ZrSiC2 (space group Pm) | r2SCAN | harmonic average of the effective mass of holes over crystal directions: 0.559 m_0
FePCl (space group Pmn21) | LDA (remark: doubtful) | harmonic average of the effective mass of holes over crystal directions: 3.181 m_0
rubidium barium iodide RbBaI3 (space group Pnma), lattice fixed to that of RbPbI3 | PBE (remark: doubtful) | harmonic average of the effective mass of holes over crystal directions: 1.225 m_0
scandium indium gallium oxide Sc2InGaO6 (space group R3), -1% axial strain in the [0001] direction | PBE (remark: doubtful) | harmonic average of the effective mass of holes over crystal directions: 1.458 m_0
RbBSe3 (space group P21/c), ε_biax = +0.8% in the (100) plane | r2SCAN+D3(BJ) | harmonic average of the effective mass of holes over crystal directions: 1.264 m_0
zirconium titanium oxide ZrTiO4 (space group P-4m2), P = 2 GPa | mBJ (remark: doubtful) | harmonic average of the effective mass of holes over crystal directions: 1.504 m_0
monoclinic HfO2, ε_biax = +1% in the (001) plane | PBE | harmonic average of the effective mass of holes over crystal directions: 2.323 m_0 | energy relative to the unstrained structure: 2.766 meV/atom | average in-plane normal stress (+ tensile, − compressive): 3.879 GPa
tantalum vanadium oxide Ta3VO10 (space group Pm), P = 15 GPa | PBEsol | harmonic average of the effective mass of holes over crystal directions: 2.156 m_0
α-LiGaO2 | PBEsol (remark: doubtful) | harmonic average of the effective mass of holes over crystal directions: 1.504 m_0
hafnium chloride HfCl4 (space group P2/c), -1% axial strain in the [001] direction | LDA (remark: doubtful: the differences between the cells may be largely numerical noise or rounding) | harmonic average of the effective mass of holes over crystal directions: 1.536 m_0
AlGaAsP (space group Pmm2), +1.2% biaxial strain in the (010) plane | PBE | harmonic average of the effective mass of holes over crystal directions: 0.203 m_0 | energy relative to the unstrained structure: 2.900 meV/atom | average in-plane normal stress (+ tensile, − compressive): 1.831 GPa
tungsten sulfide WS2 (space group P63/mmc), +3.6% biaxial (0001) strain at constant perpendicular cell length | PBE+D3(BJ) | harmonic average of the effective mass of holes over crystal directions: 0.566 m_0 | energy relative to the unstrained structure: 39.56 meV/atom | average in-plane normal stress (+ tensile, − compressive): 9.563 GPa; vs measured: WS2 (single layer, P63/mmc): hole mass 0.4 m_e (monolayer, film, 110 K, ARPES)